Experiment gives unstrained NiTi (phase not stated) a band gap of 0 eV (metallic, no gap). R-phase NiTi (P-3) (-1% biaxial strain in the (0001) plane) was studied in hybrid DFT (HSE06), where its calculated electronic band gap equals 0.0 eV.
Within CAM-B3LYP, PbSrInSbO6 (F-43m) (on the lattice of PbSrBiSbO6) is found to have a calculated electronic band gap of 4.8 eV.
BiSbSeTe2 (R3m) was studied in r²SCAN+rVV10, where its calculated electronic band gap equals 0.3 eV.
LiBi2NbO6 (R3) (R3 order with 71% unlike pairs) was studied in DFT-PBEsol (remark: doubtful: a label or description may not fit the structure that was computed), where its calculated electronic band gap equals 3.0 eV.
Within DFT (r2SCAN), B3Al3As2Sb4 (P3m1) is found to have a calculated electronic band gap of 0.0 eV.
Within r²SCAN+SOC, Ti2Sn (P63/mmc) (+1.2% shear strain between [1-100] and [0001]) is found to have a calculated electronic band gap of 0.0 eV.
MgCdZn4O6 (P3) (+3% biaxial strain in the (0001) plane) was studied in LAK, where its calculated electronic band gap equals 1.6 eV.
Within hybrid DFT (HSE06), B20 cobalt monosilicide (+2% uniaxial strain along [111], other dimensions held) is found to have a calculated electronic band gap of 0.0 eV.
Within evGW0@r²SCAN, CdPbHg4Se2Te4 (C2) is found to have a calculated electronic band gap of 2.0 eV.
calcium selenite (P21/c) (+1.5% biaxial strain in the (010) plane) was studied in hybrid DFT (HSE06), where its calculated electronic band gap equals 5.8 eV.
C16H6S6 (C2/c) (at 0.5 GPa) was studied in DD-r²SCANH, where its calculated electronic band gap equals 2.6 eV.
BiSbTe (P4/nmm) was studied in HSE03, where its calculated electronic band gap equals 0.0 eV.
Within HISS, MgCd3ZnS3Se2 (Cm) (Cm order with 42% unlike pairs) is found to have a calculated electronic band gap of 2.6 eV.
Within PBEsol+DMFT, HfVSnS6 (Cm) is found to have a calculated electronic band gap of 0.0 eV.
Within DFT (r2SCAN), SrMg2Pd (Cmcm) (on the lattice of SrMg2Cu) is found to have a calculated electronic band gap of 0.0 eV.
Within hybrid DFT (HSE06), Sc2MnZrO6 (R3) (on the lattice of Sc2MnTiO6) is found to have a calculated electronic band gap of 4.0 eV.
Within DFT (LDA), Cd3Zn5S4Se4 (P3m1) (at 4 GPa) is found to have a calculated electronic band gap of 0.8 eV.
Within hybrid DFT (HSE06), Li3TaS3Te (R3m) is found to have a calculated electronic band gap of 3.5 eV.
Within rev-vdW-DF2, Ti2H3Br3 (Amm2) is found to have a calculated electronic band gap of 0.0 eV.
Measurements on MgGeO3 (Pbca) at ambient pressure find an optical gap of 5.68 eV (polycrystal, 295 K, diffuse reflectance). Within HSE06+D3, magnesium metagermanate (P21/m) (at 4 GPa) is found to have a calculated electronic band gap of 5.2 eV.
Ge4SiC5 (R3m) (at 2 GPa) was studied in r²SCAN+rVV10, where its calculated electronic band gap equals 0.0 eV.
Hf2Sn3Se10 (P-3m1) was studied in HSE06+D3(BJ), where its calculated electronic band gap equals 1.2 eV.
Within DFT-PBEsol, MoFeIrPb (R3m) is found to have a calculated electronic band gap of 0.0 eV.
Within HSE06+D3, beta-acetonitrile (C2H3N) (at 6 GPa) is found to have a calculated electronic band gap of 7.1 eV.
CsCuIrCl6 (P312) was studied in HLE17, where its calculated electronic band gap equals 0.0 eV.
Within DFT (LDA), CaLaIr4As4 (P4/mmm) is found to have a calculated electronic band gap of 0.0 eV.
Within rVV10, C6I2N4S2 (P21/c) (at 6 GPa) (remark: doubtful: the gap is so narrow that the bands may be crossed or inverted) is found to have a calculated electronic band gap of 0.1 eV.
Within DFT (r2SCAN), Ag4Cd2SiGeSe4Te4 (C2) is found to have a calculated electronic band gap of 0.7 eV.
LiBaBi (P63/mmc) was studied in LDA (VWN), where its calculated electronic band gap equals 0.4 eV.
Within rev-vdW-DF2+U, Sr2RuFeO6 (C2/m) is found to have a calculated electronic band gap of 0.0 eV.
SrMnCl4 (P2/m) (spins parallel) was studied in DFT (LDA), where its calculated electronic band gap equals 1.7 eV.
TiSn3SSe7 (Pm) was studied in PBEsol+DMFT, where its calculated electronic band gap equals 0.0 eV.